Computed values

Formula, Space group, System, Functional, Remark, Ionization energy [eV], experimental value
Ca2ClSb(11-20), "P3m1, No. 156", 4.6 Å film, HSE06@PBE, -, 4.5, -
O5Ta2(010), "Pmmn, No. 59", 19.7 Å film, DFT-r2SCAN, -, 5.9, -
AlIn2Sb3(11-20), "P3m1, No. 156", 6.8 Å film, HSE06@PBE, -, 5.0, -
InN2Sc(11-20), "P3m1, No. 156", 3.5 Å film, DFT-PBEsol, -, 4.6, -
S4SnZr, -, "(110)-oriented slab, about 8 Å thick ({100} on the underlying cubic axes)", DFT-PBEsol, -, 6.2, -
2H-S2W, "P63/mmc, No. 194", "freestanding sheet, 2 layers", DFT-r2SCAN, -, 5.5, "S2W (R3m): ionisation energy = 5.74 eV (film, 1 layer)"
BiGeSbTe4, "R3m, No. 160", "freestanding sheet, 2 layers", vdW-DF-cx, doubtful, 5.2, -
HfO2(001), "Pbca, No. 61", 15.1 Å film, HSE06@PBE, -, 8.4, -